ZrSiO4 (zirconium silicate) (No. 141), temperature: 300 by r2SCAN -> lattice thermal conductivity along the most conductive direction at 300 K (BTE, r2SCAN) 24.14 W/mK, mean κ_lat at 300 K with no phonon–isotope scattering (r2SCAN phonon BTE) 21.93 W/mK, four-phonon scattering fraction for heat-carrying modes at 300 K from the Boltzmann transport equation with r2SCAN 3.7 %, phonon mean free path at 50% cumulative lattice thermal conductivity at 300 K (BTE, r2SCAN) 54.8 nm, aa component of the lattice thermal conductivity tensor at 300 K (BTE with r2SCAN force constants) 20.20 W/mK, BTE-calculated b-direction phonon thermal conductivity κ_ph at 300 K in r2SCAN 20.20 W/mK [experiment: thermal conductivity 0.0401 W/(cm K) (zircon, single crystal, in the basal plane, 318.7 K, natural crystal with some impurity)]
CdZnSbAs (No. 29) by r2SCAN -> lattice thermal conductivity along the most conductive direction at 300 K (BTE, r2SCAN) 1.25 W/mK
β-yttrium pyrosilicate, temperature: 300 by r2SCAN -> lattice thermal conductivity along the most conductive direction at 300 K (BTE, r2SCAN) 11.30 W/mK, mean κ_lat at 300 K with no phonon–isotope scattering (r2SCAN phonon BTE) 8.84 W/mK, four-phonon scattering fraction for heat-carrying modes at 300 K from the Boltzmann transport equation with r2SCAN 13.6 %, phonon mean free path at 50% cumulative lattice thermal conductivity at 300 K (BTE, r2SCAN) 37.8 nm, aa component of the lattice thermal conductivity tensor at 300 K (BTE with r2SCAN force constants) 11.29 W/mK, BTE-calculated b-direction phonon thermal conductivity κ_ph at 300 K in r2SCAN 6.38 W/mK [experiment: thermal conductivity 5.4 W/(m K) (295 K)]
KBa2AlTe4 (No. 62), temperature: 300 by r2SCAN+rVV10 -> lattice thermal conductivity along the most conductive direction at 300 K (BTE, r2SCAN) 0.39 W/mK, mean κ_lat at 300 K with no phonon–isotope scattering (r2SCAN phonon BTE) 0.37 W/mK, four-phonon scattering fraction for heat-carrying modes at 300 K from the Boltzmann transport equation with r2SCAN 16.7 %, phonon mean free path at 50% cumulative lattice thermal conductivity at 300 K (BTE, r2SCAN) 5.5 nm, aa component of the lattice thermal conductivity tensor at 300 K (BTE with r2SCAN force constants) 0.37 W/mK, BTE-calculated b-direction phonon thermal conductivity κ_ph at 300 K in r2SCAN 0.39 W/mK
Ge2Si5As (P-3m1), temperature: 300 by r2SCAN+D4 -> lattice thermal conductivity along the most conductive direction at 300 K (BTE, r2SCAN) 47.03 W/mK, mean κ_lat at 300 K with no phonon–isotope scattering (r2SCAN phonon BTE) 35.95 W/mK, four-phonon scattering fraction for heat-carrying modes at 300 K from the Boltzmann transport equation with r2SCAN 6.0 %, phonon mean free path at 50% cumulative lattice thermal conductivity at 300 K (BTE, r2SCAN) 97.0 nm, aa component of the lattice thermal conductivity tensor at 300 K (BTE with r2SCAN force constants) 47.03 W/mK, BTE-calculated b-direction phonon thermal conductivity κ_ph at 300 K in r2SCAN 47.03 W/mK
MgPo (magnesium polonide) (No. 216), temperature: 300 by r2SCAN+rVV10 -> lattice thermal conductivity along the most conductive direction at 300 K (BTE, r2SCAN) 8.19 W/mK, mean κ_lat at 300 K with no phonon–isotope scattering (r2SCAN phonon BTE) 8.20 W/mK, four-phonon scattering fraction for heat-carrying modes at 300 K from the Boltzmann transport equation with r2SCAN 25.4 %, phonon mean free path at 50% cumulative lattice thermal conductivity at 300 K (BTE, r2SCAN) 341.4 nm, aa component of the lattice thermal conductivity tensor at 300 K (BTE with r2SCAN force constants) 8.19 W/mK, BTE-calculated b-direction phonon thermal conductivity κ_ph at 300 K in r2SCAN 8.19 W/mK
Tl2MgNiAl10F36 (No. 2), temperature: 300 by r2SCAN (remark: without scattering by spins) -> lattice thermal conductivity along the most conductive direction at 300 K (BTE, r2SCAN) 3.01 W/mK, mean κ_lat at 300 K with no phonon–isotope scattering (r2SCAN phonon BTE) 2.60 W/mK, BTE-calculated b-direction phonon thermal conductivity κ_ph at 300 K in r2SCAN 2.71 W/mK, κ_L along c at 300 K (r2SCAN-BTE) 2.99 W/mK
ZnGa2SnP4 (No. 82), temperature: 300, grain: 20 by r2SCAN -> lattice thermal conductivity along the most conductive direction at 300 K (BTE, r2SCAN) 48.41 W/mK, mean κ_lat at 300 K with no phonon–isotope scattering (r2SCAN phonon BTE) 54.08 W/mK, four-phonon scattering fraction for heat-carrying modes at 300 K from the Boltzmann transport equation with r2SCAN 11.8 %, phonon mean free path at 50% cumulative lattice thermal conductivity at 300 K (BTE, r2SCAN) 506.4 nm, aa component of the lattice thermal conductivity tensor at 300 K (BTE with r2SCAN force constants) 48.41 W/mK, BTE-calculated b-direction phonon thermal conductivity κ_ph at 300 K in r2SCAN 48.41 W/mK